First-principles data

rhombohedral Fe6IrGa (R-3m, No. 166) by DFT-r2SCAN -> transverse speed of sound in a polycrystal 2.680 km/s, elastic Debye temperature 385.3 K
orthorhombic CoNi4Ag3 (Cmm2, No. 35), using the CoNi4Cu3 cell parameters by DFT-r2SCAN -> density of states within about 0.2 eV of the Fermi level 0.908 states/eV per atom, spin polarisation near the Fermi level -69.25 %, largest spin moment on one atom 1.857 μB
CrTi2HfN4 (Cmmm), +1% uniaxial strain along [010] by WC -> net magnetic moment 0.13 μB per atom
layered LiCrO2 (R-3m, No. 166), [0001] axis strained uniaxially by +1.6% by PBEsol+U (remark: not the ground state) -> hole mass (harmonic mean over directions) 2.917 m_e, largest spin moment on one atom 2.519 μB, energy relative to the unstrained cell 1.259 meV/atom, uniaxial stress, positive in tension 2.907 GPa [experiment: unstrained LiCrO2 (R-3m): ordered moment 2.68 μB (for Cr, give or take 0.13)]
monoclinic C5FeSe5 (C2/c, No. 15), -1% (100) biaxial strain by DFT (LDA) -> hole mass (harmonic mean over directions) 1.182 m_e
orthorhombic PtCu3 (Pmm2, No. 25) by OFR2 (remark: doubtful) -> mean Fermi velocity 6.364 10⁵ m/s
stannite-type Cu2ZnGeSe4, +1% (100) biaxial strain by OFR2 -> energy relative to the unstrained cell 0.736 meV/atom, mean in-plane stress, positive in tension 0.771 GPa
Sr2Ca2SiGe (Imma) by WC -> hole mass (harmonic mean over directions) 0.332 m_e
CrVO4-type PVO4, up-down-up-down spin configuration by SCAN -> largest spin moment on one atom 1.833 μB, energy relative to the parallel start -26.66 meV per V atom [experiment: PVO4 (Cmcm): ordered moment 0.8 μB (for V, 2 K, neutron powder diffraction)]
hexaiodobenzene (C6I6) by GW (G0W0@r2SCAN) -> computed smallest direct gap 3.109 eV
rhombohedral Sb6MoO12 (R-3, No. 148) by MS-B86bl (remark: doubtful: it includes the strain energy of another functional's geometry) -> formation energy -1.27 eV per atom
rhombohedral La2Rh3Zn (R-3m, No. 166) by r2SCAN+D3(BJ)-ATM -> density of states within about 0.2 eV of the Fermi level 0.449 states/eV per atom
tetragonal LaCoPb (P4/nmm, No. 129) by DFT-PBEsol (remark: doubtful) -> magnetocrystalline anisotropy (positive for an easy axis) -0.160 meV/atom, magnetocrystalline anisotropy per volume (positive for an easy axis) -1.068 MJ/m³
hexagonal diamond Si (P63/mmc, No. 194) by DFT-PBEsol -> computed smallest direct gap 0.971 eV [experiment: Si (diamond, Fd-3m): smallest direct gap 3.4 eV (approximate)]
Sr3TiPbO7 (I4mm) by DFT-PBEsol -> hole mass (harmonic mean over directions) 0.591 m_e
trigonal InBN2 (P3m1, No. 156) by HSEsol -> computed band gap 1.86 eV
trigonal MgHgSeTe (P3m1, No. 156) by BEEF-vdW -> formation energy -0.54 eV per atom
tetragonal NbMoAl6 (P4/mmm, No. 123), [001] axis strained uniaxially by -1.5% by r2SCAN+SOC -> volume 15.2 Å³ per atom
orthorhombic IrCuO4 (Cmmm, No. 65) by HSE12s -> largest spin moment on one atom 0.861 μB
orthorhombic PtPd4Ag3Au (Imm2, No. 44), [001], [100] shear strain component = +1.12% by MACE-MPA-0 (machine-learned potential) -> energy relative to the unstrained cell 0.420 meV/atom, shear stress 0.728 GPa
rhombohedral PbCd3S3Se (R3m, No. 160), under 6 GPa by DFT-PBEsol -> volume 25.3 Å³ per atom
orthorhombic HfCr2N (Amm2, No. 38) by DFT-r2SCAN (remark: doubtful) -> computed band gap 0.00 eV
K2CuC2O6 (Fdd2), at 6 GPa by DFT-r2SCAN -> volume 12.2 Å³ per atom [experiment: K2CuC2O6 (Fdd2) at ambient pressure: volume 14.11 Å³/atom (diffraction)]
orthorhombic FeAl5Cd (Ama2, No. 40) by DFT-r2SCAN -> lattice constant a 8.667 Å, lattice constant b 6.595 Å, lattice constant c 7.645 Å, density 4.608 g/cm³, mean distance to the nearest neighbour 2.498 Å
triclinic TiSOCl6 (P-1, No. 2), under 3 GPa by HSE06+D3(BJ) -> computed band gap 3.44 eV
cubic ScHfIrCo (F-43m, No. 216) by DFT-HSE06 (remark: doubtful: it includes the strain energy of another functional's geometry) -> formation energy -0.97 eV per atom
tetragonal AgAuZnSiS4 (I-4, No. 82) by GLLB-SC (remark: doubtful) -> hole mass (harmonic mean over directions) 1.025 m_e
monoclinic C3H5ClN2Se (P21/c, No. 14) by OFR2 (remark: doubtful) -> hole mass (harmonic mean over directions) 4.022 m_e
rhombohedral Zr2Ti2CN3 (R3m, No. 160) by DFT-PBEsol -> density of states within about 0.2 eV of the Fermi level 0.341 states/eV per atom
monoclinic Se (C2/c, No. 15) by LC-ωPBE (remark: doubtful: the cell may not be fully relaxed) -> computed band gap 6.72 eV [experiment: Se (hexagonal, P3121): band gap 1.75 eV (approximate value, optical)]
tetragonal CdTiGa2 (P4/mmm, No. 123) by DFT-HSE06 -> elastic Debye temperature 349.7 K
tetragonal Ba2GaO3Br (P4/nmm, No. 129), under 9 GPa by DFT-HSE06 -> lattice constant a 3.941 Å, lattice constant c 15.06 Å, density 6.706 g/cm³, mean distance to the nearest neighbour 2.289 Å, shortest distance from Ba to its first shell of neighbours 2.576 Å, longest distance from Ba to its first shell of neighbours 2.804 Å